GeS2 [Fdd2] by r2SCAN -> calculated min. direct gap 2.892 eV
zincblende zinc selenide [F-43m], +1.5% strain applied along the [001] axis by Stillinger-Weber (force field) -> mean atomic volume 22.9 A^3/atom [observed: unstrained ZnSe (F-43m): volume 22.55 Å³/atom (diffraction)]
CaCuSi$_3$ [I4mm], using the CaPtSi$_3$ cell parameters by PBEsol -> ρλ product along [001] 52.12 10⁻¹⁶ Ω m²
InSn [P4/mmm] by HSE06 -> ΔE$_f$ 0.07 eV/atom
BaNi$_2$P$_2$ [I4/mmm], (001) biaxial strain, ε = +1.2% by PBEsol+SOC -> electronic density of states near the Fermi level (within about 0.2 eV) 0.718 states/eV per atom
Mg$_2$Nb$_2$O$_7$ [C2/m] by MS1 -> hole eff. mass (directional harmonic avg.) 1.545 m0
ScSI [R-3m] by LDA (VWN) -> CBM effective mass 2.24 m0
NaSrAs [F-43m] by PBEsol -> mean atomic volume 30.4 A^3/atom [observed: NaSrAs (P-62m): volume 27.04 Å³/atom (diffraction)]